Calculated properties

Q: What does r²SCAN with independent particles and G0W0's gap, at 589 nm give for rock-salt RbF [Fm3̄m, cubic] (r2SCAN-optimized structure)?
A: The index of refraction is 1.39 and the Δn is 0.000.
As measured, it has a refractive index of 1.397 (at 589 nm).

Q: What does PET-MAD (a learned potential that was trained on r²SCAN), at its own relaxed structure and not DFT's give for L12 PdCu3 [Pm-3m]?
A: The ΔEf is -0.1 eV atom⁻¹.

Task: estimate the PBE+U result for rock-salt CoO.
Answer: theoretical bandgap energy 2.2 eV

Q: What does SCAN give for MnGa₄ [Im3̄m, cubic]?
A: The unit cell dimension a is 5.539 Å.
Experimentally, it has a = 5.596 Å (cubic PtHg4 type, 300 K, powder X-ray diffraction).

Task: estimate the DFT-HSE06 result for V₂AlC MAX phase (remark: without LO-TO splitting).
Answer: ω_max(Γ) 719 cm⁻¹

Task: estimate the DFT-r2SCAN result for IrSi3 [P63mc].
Answer: ΔEf 0.1 eV atom⁻¹

Q: What does DFT-PBE give for rock-salt CeS?
A: The unit cell dimension a is 5.698 Å.
Experimentally, it has a = 5.78 Å (NaCl type).

Task: estimate the HSEsol result for BN [F-43m].
Answer: ε(0) 7
In experiments on BN (F-43m), the static permittivity is 7.1 (cubic, 300 K, IR reflectivity).

Task: estimate the PBEsol-1/2 result for Ag₂PdO₂ [Immm, orthorhombic] (r2SCAN-optimized structure).
Answer: theoretical smallest direct gap 1.28 eV

Task: estimate the PBE+D3 result for Ti₅Si₃ [P6₃/mcm, hexagonal].
Answer: bulk modulus B 153 GPa
Measurements on it find a bulk modulus of 140 GPa (single crystal, Hill average of elastic constants measured by resonance).

Task: estimate the RPA result for alpha-BeH₂ [Ibam, orthorhombic] (r2SCAN-optimized structure) (remark: Reuss's bound; only a stand-in for this quantity).
Answer: bulk modulus B 27 GPa

Q: What does BLYP give for Ba2CoWO6 [Fm-3m] (remark: in its own antiferromagnetic order)?
A: The total magnetic moment per atom is 0.0 Bohr magnetons per atom.
Experimentally, it has a saturation moment per atom of 0.21 μB (in a saturating field, 1.6 K, pulsed-field magnetization).